## CdZnSSe in R3m, neutral Zn-on-Cd antisite, 28-atom cell
DFT-LDA results
theoretical largest energy gap near the Fermi level: 0.931 eV
theoretical highest occupied to lowest unoccupied eigenvalue gap: 0.931 eV
expt.: Cd0.5Zn0.5S0.5Se0.5 (wurtzite, P63mc): band gap = 2.43 eV (film, 300 K, optical transmission)

## ordered InP0.5As0.5 in P3m1
r2SCAN meta-GGA results
theoretical largest energy gap near the Fermi level: 0.447 eV
theoretical highest occupied to lowest unoccupied eigenvalue gap: 0.447 eV

## Na6ZnSe4 in P63mc, S substituting for Se (7-fold site), 1 in 16
HSE06@PBE results
theoretical largest energy gap near the Fermi level: 2.636 eV
theoretical highest occupied to lowest unoccupied eigenvalue gap: 2.636 eV
expt.: undoped Na6ZnSe4 (P63mc): band gap = 3.0 eV (powder, diffuse reflectance)

## ordered RuGe0.25Si0.75 in R3, neutral H at an interstitial site (H_i), simulation box of 32 atoms
r2SCAN+rVV10 results
theoretical largest energy gap near the Fermi level: 0.298 eV
theoretical highest occupied to lowest unoccupied eigenvalue gap: 0.000 eV

## indium niobium carbide (InNbC2) in P63mc
DFT (PBEsol) results
theoretical largest energy gap near the Fermi level: 0.383 eV
theoretical highest occupied to lowest unoccupied eigenvalue gap: 0.383 eV

## Ga3AlP4 in P-4m2, neutral Al vacancy, 32-atom cell
DFT (PBE) results
theoretical largest energy gap near the Fermi level: 1.275 eV
theoretical highest occupied to lowest unoccupied eigenvalue gap: 0.000 eV

## MnBi2Se2Te2 in P1, neutral Te self-interstitial (Te_i), simulation box of 28 atoms
r2SCAN+rVV10 results
theoretical largest energy gap near the Fermi level: 0.456 eV
theoretical highest occupied to lowest unoccupied eigenvalue gap: 0.456 eV

## ordered GaP0.2As0.8 in Cm
PBE0 results
theoretical largest energy gap near the Fermi level: 2.287 eV
theoretical highest occupied to lowest unoccupied eigenvalue gap: 2.287 eV
expt.: GaP0.2As0.8 (alloy, F-43m): band gap = 1.67 eV (polycrystal, 1e+17 carriers per cm³, 300 K, direct, electroreflectance)

## InAlPAs in P3m1, Si substituting for Al (site 1 of 3), 1 in 9
RPBE results
theoretical largest energy gap near the Fermi level: 0.399 eV
theoretical highest occupied to lowest unoccupied eigenvalue gap: 0.000 eV

## ordered Hf0.5Zr0.5O2 in Pmn21
DFT (PBE) results
theoretical largest energy gap near the Fermi level: 3.779 eV
theoretical highest occupied to lowest unoccupied eigenvalue gap: 3.779 eV

## GaAl4As5 in Cm
mBJ results
theoretical largest energy gap near the Fermi level: 2.167 eV
theoretical highest occupied to lowest unoccupied eigenvalue gap: 2.167 eV

## hafnium zirconium tin oxide (Hf2ZrSnO8) in Pmmm
DFT (PBE) results
theoretical largest energy gap near the Fermi level: 2.480 eV
theoretical highest occupied to lowest unoccupied eigenvalue gap: 2.480 eV

## ordered W0.5Mo0.5Se2 in P-6m2, neutral Se monovacancy (V_Se) (next to 3 W), 24-atom supercell at +0.75% (0001) epitaxial strain
GFN1-xTB (tight binding) results
theoretical largest energy gap near the Fermi level: 0.233 eV
theoretical highest occupied to lowest unoccupied eigenvalue gap: 0.233 eV
expt.: W0.5Mo0.5Se2 (monolayer, P63/mmc): optical gap = 1.57 eV (monolayer, 300 K, photoluminescence)

## 2H-LiNbS2
HSE06@PBE results
theoretical largest energy gap near the Fermi level: 1.097 eV
theoretical highest occupied to lowest unoccupied eigenvalue gap: 1.097 eV

## alpha-quartz silicon(IV) oxide in P3221, Ga substitutional on Si (Ga_Si), 16.7% Ga substitution
HSE06 hybrid DFT results
theoretical largest energy gap near the Fermi level: 6.041 eV
theoretical highest occupied to lowest unoccupied eigenvalue gap: 0.265 eV
total spin moment per cell: 1 Bohr magnetons
largest single-site spin moment (m_max): 0.243 Bohr magnetons
expt.: undoped SiO2 (quartz, P3121): band gap = 9.0 eV (approximate)

## indium copper oxide (InCu7O4) in C2/m, neutral Cu monovacancy (V_Cu) (site 3 of 4), simulation box of 24 atoms
r2SCAN+SOC results
theoretical largest energy gap near the Fermi level: 0.636 eV
theoretical highest occupied to lowest unoccupied eigenvalue gap: 0.000 eV

## barium calcium antimonide (BaCa2Sb2) in P-3m1
DFT-LDA results
theoretical largest energy gap near the Fermi level: 1.041 eV
theoretical highest occupied to lowest unoccupied eigenvalue gap: 1.041 eV

## NaInF4 in R-3m, Ca substituting for In, 1 in 4
DFT (PBEsol) results
theoretical largest energy gap near the Fermi level: 4.351 eV
theoretical highest occupied to lowest unoccupied eigenvalue gap: 0.000 eV

## ordered Ge0.25Si0.75O2 in P2/m, neutral O monovacancy (V_O) (site 3 of 4), simulation box of 48 atoms
DFT (PBEsol) results
theoretical largest energy gap near the Fermi level: 2.895 eV
theoretical highest occupied to lowest unoccupied eigenvalue gap: 2.895 eV

## ordered In0.5Ga0.5P in R3m, Sn substitutional on In (Sn_In) (site 2 of 2), -1% biaxial strain in the (0001) plane (cubic {111}), 1 in 8 substituted
r2SCAN meta-GGA results
theoretical largest energy gap near the Fermi level: 0.874 eV
theoretical highest occupied to lowest unoccupied eigenvalue gap: 0.000 eV
expt.: undoped In0.5Ga0.5P (phase not stated): band gap = 1.8 eV

## W3MoS5Se3 in P3m1, neutral Cu at an interstitial site (Cu_i), simulation box of 36 atoms
optB88-vdW results
theoretical largest energy gap near the Fermi level: 0.306 eV
theoretical highest occupied to lowest unoccupied eigenvalue gap: 0.000 eV

## lead zirconium titanium oxide (Pb3ZrTi2O9) in P4mm, neutral Ti monovacancy (V_Ti) (site 2 of 2), simulation box of 30 atoms
vdW-DF-C09 results
remark: doubtful: the moment doesn't fit the electron count, so bands are partly filled on this k-mesh
theoretical largest energy gap near the Fermi level: 0.354 eV
theoretical highest occupied to lowest unoccupied eigenvalue gap: 0.000 eV

## zinc monosulfide (ZnS) in Cmc21, -1% biaxial strain in the (10-10) plane
DFT (PBE) results
theoretical largest energy gap near the Fermi level: 2.114 eV
theoretical highest occupied to lowest unoccupied eigenvalue gap: 2.114 eV
expt.: unstrained ZnS (β, zincblende, F-43m): band gap = 3.84 eV

## scandium aluminum nitride (Sc2AlN3) in C2/m, neutral Al-on-Sc antisite (Al_Sc) (site 1 of 2), simulation box of 36 atoms
DFT-LDA results
theoretical largest energy gap near the Fermi level: 0.324 eV
theoretical highest occupied to lowest unoccupied eigenvalue gap: 0.324 eV